1. AlIn₃P₄ [Amm2]: revPBE0 computed direct band gap 2.651 eV; vs experiment: AlIn3P4 (alloy, P63mc): band gap 2.05 eV (nanostructure, 300 K, cathodoluminescence)
2. OsO₄ (osmium tetroxide) [I4̄2m], under 8 GPa pressure: DD-r2SCANH computed direct band gap 5.468 eV
3. Al₂S₂Se [Imm2], in the Ga₂S₂Se lattice: PBEsol+D3(BJ) computed direct band gap 1.133 eV
4. γ-TeO2 [P212121], -2.4% uniaxial strain along [100]: AM05 computed direct band gap 3.092 eV; vs experiment: unstrained TeO2 (alpha-TeO2 (paratellurite), P41212): smallest direct gap 3.79 eV (powder, diffuse reflectance spectroscopy)
5. wurtzite indium nitride [P6₃mc], uniaxial [112̄0] strain of -0.8%: PBE0 computed direct band gap 1.352 eV, strain energy per atom 0.647 meV per atom, uniaxial stress (tension positive) -1.400 GPa; vs experiment: unstrained InN (P63mc): band gap 0.7 eV (photoluminescence)
6. Sn₂Be₂P₃As [C2]: DD-r2SCANH computed direct band gap 1.720 eV
7. 3R-CuYO₂: LDA computed direct band gap 2.701 eV
8. Zn₃BeSe₄ [P4̄3m]: PBEsol+D3 computed direct band gap 1.982 eV
9. SnCdCuAgSeS₃ [P1], biaxial ε∥ = +1.5%, (010) plane: HSE computed direct band gap 1.065 eV, strain energy per atom 2.433 meV per atom, mean in-plane stress (negative in compression) 1.087 GPa
10. TaNO [I41md]: GGA-PBEsol computed direct band gap 1.888 eV; vs experiment: TaNO (C2/m): smallest direct gap 2.59 eV (powder, optical)
11. Mg3CdTeS3 [R3m], +1% uniaxial strain along [11-20]: r2SCAN50 computed direct band gap 4.886 eV
12. HgCdS₂ [Pmc2₁], in the MgHgS₂ lattice: SCAN+rVV10 computed direct band gap 0.671 eV
13. ZrMo2O8 [C2/c], -2% uniaxial strain along [100]: HISS computed direct band gap 5.143 eV
14. Sc2InAlN4 [Pm], +1.5% biaxial strain in the (010) plane: GW (G₀W₀@HSE06) computed direct band gap 3.133 eV
15. LiCdPSe4 [I-4]: DD-RSH-CAM computed direct band gap 3.684 eV
16. ScGaN2 [R-3m], +0.8% uniaxial strain along [11-20]: GW (G₀W₀@HSE06) computed direct band gap 4.347 eV
17. TaLa₂NaO₆ [P2₁/c], under +0.75% shear between [010] and [100]: HSE computed direct band gap 5.905 eV, strain energy per atom 0.134 meV per atom, σ_shear 0.412 GPa
18. Si₆CSn₂Ge₃ [C2]: HISS computed direct band gap 0.756 eV
19. SnNa₂BaS₂Se₂ [C2]: HSE computed direct band gap 3.245 eV
20. Ni₄Ti₂ZrHfGe₄ [Pm], under +1.12% shear between [010] and [001]: HSE computed direct band gap 0.783 eV, strain energy per atom 0.571 meV per atom, σ_shear 1.047 GPa
21. orthorhombic lanthanum indate [Pnma], uniaxial [100] strain of -0.75%: HSE computed direct band gap 4.354 eV, strain energy per atom 0.409 meV per atom, uniaxial stress (tension positive) -1.245 GPa
22. MgCN₂ (magnesium cyanamide) [P6₃/mmc], under +4.5% shear between [11̄00] and [0001]: HISS computed direct band gap 6.120 eV
23. gamma-germanium selenide [P6₃mc]: HSE12 computed direct band gap 0.521 eV; vs experiment: GeSe (orthorhombic layered, Pnma): smallest direct gap 1.21 eV (300 K, photoreflectance)
24. BaKSeBr [P4/mmm]: HSE computed direct band gap 3.249 eV
25. wurtzite zinc telluride [P6₃mc]: LAK computed direct band gap 2.081 eV; vs experiment: ZnTe (P63mc): band gap 2.3 eV (nanostructure, micro-photoluminescence of single nanowires at room temperature)
26. Mg2OS [Pmmn], +1.6% biaxial strain in the (001) plane: LDA computed direct band gap 2.958 eV
27. SnGa₆ZnN₈ [P4̄2m], in the ZnAl₆SnN₈ lattice: TASK computed direct band gap 2.078 eV
28. Al₂AsPSe₈ [P1], in the Sc₂AsPSe₈ lattice: PBE0 computed direct band gap 2.157 eV
29. stannite copper cadmium tin sulfide, uniaxial [100] strain of +2.4%: HSE computed direct band gap 1.150 eV, strain energy per atom 1.690 meV per atom, uniaxial stress (tension positive) 1.081 GPa; vs experiment: unstrained Cu2CdSnS4 (I-42m): band gap 1.38 eV
30. β-molybdenum disilicide, biaxial ε∥ = +2.4%, (101̄0) plane: GGA-PBEsol (remark: doubtful: the gap is so narrow that the bands may be crossed or inverted) computed direct band gap 0.544 eV
31. NaI2 [C2/m]: HSE computed direct band gap 2.939 eV
32. Al₄NP₂As [Cm], in the Ga₄NP₂As lattice: evGW0@r2SCAN computed direct band gap 1.524 eV